Calculated properties

We ran PET-OMAD-S+D3(BJ) (machine-learned potential) on bismuth(III) telluride (Bi2Te3) (R-3m) and found that its volume is 32 Å³ per atom. In the lab, Bi2Te3 (R-3m) shows a volume of 33.95 Å³/atom (diffraction).
We ran LDA on bct Sn (I4/mmm) (+1.2% biaxial strain in the (110) plane) and found that its volume is 26 Å³ per atom. When unstrained Sn (I4/mmm) is measured, the volume is 29.51 Å³/atom (diffraction).
We ran PBE on LiMg (P-6m2) (+0.75% biaxial strain in the (10-10) plane) and found that its volume is 21 Å³ per atom.
When RuNiGa2 (P4/mmm) (at 6 GPa) is calculated with PET-OMat-S (machine-learned potential), the volume is 13 Å³ per atom.
We ran PET-OMat-S (machine-learned potential) on hexagonal molybdenum phosphide (-1.2% biaxial strain in the (0001) plane) and found that its volume is 14 Å³ per atom. When unstrained MoP (P-6m2) is measured, the volume is 14.35 Å³/atom (diffraction).
When Sr2SnNbO6 (P4/mmm) is calculated with WC, the volume is 14 Å³ per atom.
When L12 Cu3Al is calculated with SevenNet-0 (machine-learned potential), the volume is 12 Å³ per atom.
We ran r2SCAN on Hf4CN2 (I-4m2) (-0.75% uniaxial strain along [110]) and found that its volume is 14 Å³ per atom.